With revTPSS, we obtain for half-Heusler ZrCoSb in #216 a formation energy of -0.78 eV per atom.

With r²SCAN+rVV10, we obtain for Ca5P3 (calcium phosphide) in #140 a formation energy of -1.23 eV per atom.

Calculations on Sr5Bi2As in Pnma with r²SCAN+rVV10 yield a formation energy of -1.19 eV per atom.

Calculations on Ba2HgPuS5 (barium mercury plutonium sulfide) in #9 with r²SCAN+rVV10 yield a formation energy of -1.80 eV per atom.

Calculations on Ba5Si2Bi in #140 with r2SCAN yield a formation energy of -0.71 eV per atom.

With r2SCAN, we obtain for MnRuP (manganese ruthenium phosphide) in #6 a formation energy of -0.43 eV per atom.

Calculations on TbN (terbium nitride) in #225 with PBE0 yield a formation energy of -1.76 eV per atom. Experimentally, it has a formation enthalpy of -350 kJ/mol (powder, 298 K, oxide melt solution calorimetry).

Calculations on K2CuNiF6 (potassium copper nickel fluoride) in #127 with r²SCAN+U yield a formation energy of -2.54 eV per atom.

With r²SCAN+rVV10, we obtain for NaTeCl6 in #12 a formation energy of -1.00 eV per atom.

Calculations on K3Na2BiF9 (potassium sodium bismuth fluoride) in #164 with r2SCAN yield a formation energy of -2.71 eV per atom.

Calculations on Sr2CrO4 (strontium chromium oxide) in #64 with r²SCAN+U yield a formation energy of -2.80 eV per atom.

Calculations on intermetallic Rh2TiSn in #139 with MS2 yield a formation energy of -0.82 eV per atom.

With MS2, we obtain for skutterudite CoSb3 a formation energy of -0.22 eV per atom. When CoSb3 (Im-3) is measured, the formation enthalpy is -66 kJ/mol (298 K, thermochemical tables).

With r2SCAN, we obtain for Sr4SnP (strontium tin phosphide) in #123 a formation energy of -0.85 eV per atom.

With r2SCAN, we obtain for CeSm4N5 (cerium samarium nitride) in #87 a formation energy of -1.75 eV per atom.

With r²SCAN0, we obtain for tetragonal V5Si3 a formation energy of -0.68 eV per atom. Experimentally, it has a formation enthalpy of -403.2 kJ/mol (298 K).